DFT results

Task: estimate the HSE06 result for silicon disulfide (Pna2₁).
Answer: calculated band gap 4.2 eV

Task: estimate the r2SCAN result for PbHg4Te3Se2 (C2/m).
Answer: formation energy -0.2 eV per atom

Task: estimate the PBEsol result for ordered In₀.₅Ga₀.₅As (Cm) ((001) plane strained biaxially by +1.5%).
Answer: energy relative to the unstrained cell 3.649 meV/atom and mean in-plane stress, positive in tension 1.500 GPa

Q: What does r2SCAN give for RuPSe (P2₁/c)?
A: The shortest distance from Se to its first shell of neighbours is 2.395 Å and the longest distance from Se to its first shell of neighbours is 2.446 Å.

Q: What does PBEsol+SOC give for L12 CrPd₃ (remark: not the ground state)?
A: The density of states within about 0.2 eV of the Fermi level is 1.498 states/eV per atom, the largest spin moment on one atom is 2.842 μB and the largest orbital moment on one atom, in size is 0.034 μB.

Q: What does PET-MAD-S 1.6 (machine-learned potential) give for Ca₄GaSn (P4/mmm)?
A: The bulk modulus is 28 GPa.

Q: What does MACE-MPA-0 (machine-learned potential) give for Pt₃Au₂ (R-3m) (sheared by +1.5% between the [11-20] and [0001] axes)?
A: The energy relative to the unstrained cell is 0.330 meV/atom and the shear stress is 0.428 GPa.

Task: estimate the LDA result for Mg₂NiAg₃ (R-3m).
Answer: formation energy -0.1 eV per atom

Q: What does LDA give for Hf3TaC2N2 (P4/mmm)?
A: The formation energy is -1.5 eV per atom.

Task: estimate the HSE06 result for AlIn3P2AsSb (P1) (-1% uniaxial strain along [010]).
Answer: lattice constant a 6.027 Å, lattice constant b 5.952 Å, lattice constant c 7.316 Å, density 4.863 g/cm³, mean distance to the nearest neighbour 2.495 Å and shortest distance from As to its first shell of neighbours 2.487 Å

Q: What does LDA+U give for Rb2CaCl2Br2 (I4/mmm)?
A: The mean electronic relative permittivity is 2.725, the long-wavelength refractive index (mean over directions) is 1.651 and the birefringence (extraordinary less ordinary index) is 0.018.

Q: What does TASK give for ordered Ga₀.₅Al₀.₅As (P2/m) (with the lattice vectors of GaAlP₂)?
A: The calculated band gap is 0.3 eV.

Q: What does LDA (VWN) give for YNi₄Cu (F-43m)?
A: The calculated band gap is 0.0 eV.

Q: What does PET-OMat-S (machine-learned potential) give for YNiSi (P6₃/mmc)?
A: The volume is 18 Å³ per atom.

Q: What does r2SCAN give for Ni2AuIn (P4/mmm) (remark: doubtful)?
A: The mean Fermi velocity is 3.911 10⁵ m/s.

Task: estimate the SevenNet-l3i5 (machine-learned potential) result for Ca₂CdO₃ (Immm).
Answer: formation energy -2.1 eV per atom

Q: What does rVV10 give for ordered Zr₀.₇₅Ti₀.₂₅S₂ (R-3m) (under 2 GPa)?
A: The volume is 22 Å³ per atom.

Task: estimate the GLLB-SC result for Ca₂CN₂Cl₂ (C2/m).
Answer: hole mass (harmonic mean over directions) 1.972 m_e

Q: What does r2SCAN give for tetragonal rutile tin dioxide ((110) plane strained biaxially by -3%)?
A: The lattice constant a is 4.724 Å, the lattice constant c is 3.111 Å, the density is 7.213 g/cm³, the mean distance to the nearest neighbour is 2.016 Å, the shortest distance from Sn to its first shell of neighbours is 1.994 Å and the longest distance from Sn to its first shell of neighbours is 2.071 Å.
Experimentally, unstrained SnO2 (cassiterite, P42/mnm) has a density of 6.95 g/cm³ (single crystal). Experimentally, unstrained SnO2 (tetragonal, P42/mnm) has a = 4.738, c = 3.187 Å.

Q: What does HSE06 give for Nb₆RhGa (Pm-3) (remark: without LO-TO splitting)?
A: The highest zone-center phonon frequency is 273 cm⁻¹.

Q: What does r2SCAN give for iridium oxide (P4₂/mnm)?
A: The lattice constant a is 4.487 Å, the lattice constant c is 3.162 Å, the density is 11.70 g/cm³ and the mean distance to the nearest neighbour is 1.959 Å.
When it is measured, a = 4.499, c = 3.153 Å (rutile, 300 K, synchrotron powder XRD) and the density is 11.7 g/cm³ (tetragonal, 298 K).

Q: What does PBEsol give for SrRhFeB₂ (I-4m2) (remark: without LO-TO splitting)?
A: The highest zone-center phonon frequency is 669 cm⁻¹.

Task: estimate the AM05 result for VSn3 (I4/mmm).
Answer: net magnetic moment 0.7 μB per atom

Task: estimate the rev-vdW-DF2 result for selenium (C2/c).
Answer: shortest distance from Se to another atom 2.291 Å

Q: What does mBJ give for Pb₄CdTe₅ (I4/m)?
A: The mean electron effective mass is 0.20 electron masses.

Q: What does PBE0 give for rhombohedral boron monosulfide?
A: The calculated smallest direct gap is 5.022 eV.

Q: What does HSE06 give for Sn₄Si₃C (P3m1) (remark: without LO-TO splitting)?
A: The highest zone-center phonon frequency is 558 cm⁻¹.

Q: What does HSE06 give for Sr4YSc7O16 (Pm) (at 8 GPa)?
A: The calculated band gap is 5.2 eV.

Q: What does HSE06 give for Ga4As3Sb (P3m1)?
A: The calculated smallest direct gap is 0.320 eV.
In the lab, GaAs0.75Sb0.25 (alloy, F-43m) shows a band gap of 1.08 eV (film, 300 K, photoemission).

Task: estimate the WC result for Li₄TiSnO₆ (C2/m) (remark: doubtful).
Answer: mean electron effective mass 0.63 electron masses

Task: estimate the r²SCAN+rVV10 result for AuPbAs (P3m1) (remark: doubtful).
Answer: mean Fermi velocity 9.889 10⁵ m/s

Q: What does PET-OMAD-S (machine-learned potential) give for Zn₂Si (Fm-3m)?
A: The formation energy is 0.1 eV per atom.